First-principles data

C12H14Cl4N4O2Pt (space group P-1, no. 2), pressure: 1.5 GPa
functional: rVV10
volume: 10 Å³/atom
experiment: C12H14Cl4N4O2Pt (P-1) at ambient pressure: volume 11.25 Å³/atom (173 K, diffraction)

HfNbSnS6 (space group Cm)
functional: rev-vdW-DF2
energy of formation: -1.1 eV/atom